Computed values

| Crystal | Space group | Case | Method | Remark | Result | measured |
|---|---|---|---|---|---|---|
| NiCo3 | P4/nmm | - | WC | doubtful: it includes the strain energy of another functional's geometry | formation enthalpy 0.01 eV per atom | - |
| Zr3TiIn2C2 | P3m1 | - | PBEsol+DMFT | - | largest long-lived d-shell local moment in the paramagnetic state 0.041 μ_B; max. instantaneous d moment 1.548 μ_B; quasiparticle mass renormalisation 1.034 | - |
| Mg2TiO4 | Imma | -2.4% biaxial strain in the (010) plane, other dimensions held | PBEsol | - | average in-plane stress (σ_xx + σ_yy)/2 (tensile > 0) -9.036 GPa | - |
| CuAu2Sb | Pmmm | - | SevenNet-l3i5 (machine-learned potential) | - | second-order elastic constant C11 109.5 GPa; second-order elastic constant C12 102.0 GPa; second-order elastic constant C13 53.70 GPa; second-order elastic constant C33 156.0 GPa; second-order elastic constant C44 0.03 GPa | - |
| C4H11NO2S | Pmn21 | - | HSE06+D3 | doubtful: two programs disagree under rVV10 | lattice parameter c 6.372 Å | a = 7.733, b = 6.629, c = 6.587 Å (100 K, diffraction, on the paper's own axes) |
| PtAsS | P213 | on the lattice of PtSbS | WC | - | density of electronic states g(E) within roughly 0.4 eV on either side of the Fermi level 0.485 states/eV per atom | - |
| Re3Fe3Ga2 | Pmmm | on the lattice of Mn3Fe3Ga2 | PBEsol+DMFT | - | largest long-lived d-shell local moment in the paramagnetic state 1.573 μ_B; max. instantaneous d moment 2.143 μ_B | - |
| CuGa2PS2 | I-4m2 | +1.5% uniaxial strain along [001] | HSE06 | - | m_e* 0.20 m₀ | - |
| In6P3AsSb2 | P3m1 | - | OFR2 | - | formation enthalpy -0.22 eV per atom | - |
| NaBSe2 | I-42d | - | r2SCAN | - | computed energy band gap 2.93 eV | - |
| Ba2NiF6 | P-3m1 | - | WC | - | maximum spin magnetic moment on a single atom 1.638 μ_B | Ba2NiF6 (tetragonal, I4/mmm): ordered moment 1.9 μB (for Ni, 4.2 K) |
| Al3B5N5As3 | P3m1 | - | N12-SX | - | density of electronic states g(E) within roughly 0.4 eV on either side of the Fermi level 0.066 states/eV per atom | - |
| L10 NiFe | P4/mmm | +3.38% shear strain between [001] and [100] | PBEsol+DMFT | - | largest long-lived d-shell local moment in the paramagnetic state 2.078 μ_B; max. instantaneous d moment 2.499 μ_B | - |
| Cs2SrF4 | I4/mmm | - | mBEEF | - | average volume per atom 24.8 Å3/atom | - |
| vacancy-ordered double perovskite Cs2PtCl6 | - | -0.8% uniaxial strain along [110] | PBEsol | without LO-TO splitting | highest optical phonon frequency at Γ 334 1/cm | unstrained Cs2PtCl6 (Fm-3m): highest zone-centre phonon 338.9 cm⁻¹ (low-temperature Raman) |
| LaSr3Pd | I4mm | - | r2SCAN+SOC | doubtful: the average over energy may be far from the value at the Fermi level itself, and can even change the other way | density of electronic states g(E) within roughly 0.2 eV on either side of the Fermi level 0.986 states/eV per atom | - |
| Nb3Fe8Zn | P3m1 | - | PET-OMat-S (machine-learned potential) | not the ground state; without LO-TO splitting | highest optical phonon frequency at Γ 355 1/cm | - |
| HfNb6C2N5 | Imm2 | at 16 GPa | r2SCAN | - | largest C–ligand distance in the first coordination shell 2.202 Å; ΔV/V_0 -4.705 % | - |
| InB4AsPSb3 | P1 | - | r2SCAN | - | computed energy band gap 0.00 eV | - |
| MnCoNbSi2 | I-4m2 | - | MACE-MPA-0 (machine-learned potential) | not the ground state; without LO-TO splitting | highest optical phonon frequency at Γ 473 1/cm | - |
| ordered Ta0.5Nb0.5N | P-3m1 | on the lattice of TaMoN2 | LAK | - | computed energy band gap 0.00 eV | - |
| CoPdSi | P4/nmm | - | MACE-MPA-0 (machine-learned potential) | without LO-TO splitting | highest optical phonon frequency at Γ 348 1/cm | - |
| In2Zn2O5 | P-3m1 | - | HSE06 | - | computed minimum direct band gap 2.568 eV | - |
| CaWO4 | R-3m | - | PBEsol | - | formation enthalpy -2.49 eV per atom | CaWO4 (scheelite, I41/a): formation enthalpy -1684 kJ/mol (298 K) |